First-principles data

According to DFT (PBEsol), Ta3C2Si (#194) has an average volume per atom of 12.6 A^3/atom. According to DFT (PBEsol), AgNa3S2 (#72) (biaxially strained by -0.5% in the (001) plane) has a longest center-to-vertex distance in the S coordination polyhedron of 2.354 angstrom and an ε_⊥ (normal to the (001) plane) of 0.523 %. According to PW91, rock-salt GaN (Fm-3m) (+0.8% uniaxial strain along [111]) has a calculated lowest direct band-gap energy E_dir of 2.278 eV. Experimentally, unstrained GaN (wurtzite, P63mc) has a band gap of 3.51 eV (2 K). According to DFT-LDA, corundum-type gallium oxide has an average volume per atom of 9.4 A^3/atom. In experiments on Ga2O3 (C2/m), the volume is 10.44 Å³/atom (273 K, diffraction). According to DFT (PBEsol), Cs2PbO3 (Cmc21) (remark: doubtful) has a directionally averaged hole effective mass (harmonic mean) of 2.878 m0. At the vdW-DF-C09 level, SnSi7 (#38) (cell parameters taken from GeSi7) shows a density of states within about 0.2 eV of the Fermi energy of 0.031 states/eV per atom. According to PBEsol+D3(BJ), InB2N2Sb (P3m1) (at 3 GPa) has a density of states within about 0.2 eV of the Fermi energy of 0.128 states/eV per atom. According to DFT (PBEsol), Cr3Si-type Ta3Si has a density of states within about 0.2 eV of the Fermi energy of 1.045 states/eV per atom and an elastic stiffness coefficient c44 of 66.73 GPa. At the rVV10 level, α-germanium telluride shows an average volume per atom of 29.3 A^3/atom. Measurements on GeTe (Fm-3m) find a volume of 27.27 Å³/atom (diffraction). At the DFT (r2SCAN) level, InY2P3 (#187) (remark: doubtful: it includes the strain energy of another functional's geometry) shows a ΔH_f of -1.09 eV/atom. At the DFT (PBE) level, MnFeCo3Pd3 (P4mm) (-0.8% biaxial strain in the (001) plane) shows a density of states within about 0.2 eV of the Fermi energy of 0.957 states/eV per atom, a spin polarization ratio near the Fermi energy of -62.87 %, a largest atomic spin magnetic moment of 3.686 Bohr magnetons, a strain energy E_s of 0.675 meV atom⁻¹ and a ⟨σ_∥⟩ (tension positive) of -0.825 GPa. At the GFN1-xTB (tight binding) level, GaIn2N3 (#6) (-1.2% uniaxial strain parallel to [010]) shows a strain energy E_s of 0.689 meV atom⁻¹ and an applied uniaxial stress (σ > 0 for tension) of -1.196 GPa. At the DFT (PBEsol) level, Pt3Co2Si10 (#139) (under 3 GPa pressure) shows an average volume per atom of 14.2 A^3/atom. According to PBE+U, Co4KSbO7 (#36) has a largest atomic spin magnetic moment of 2.650 Bohr magnetons. At the DFT (PBE) level, AlGaN2 (#156) shows an average volume per atom of 11.2 A^3/atom. According to DFT (r2SCAN), VMnNaF6 (#102) (+1% (001) biaxial strain, out-of-plane dimension fixed) has a mean nearest-neighbor separation of 2.002 angstrom, a d_min(F–first shell) of 1.940 angstrom and a longest center-to-vertex distance in the F coordination polyhedron of 2.505 angstrom.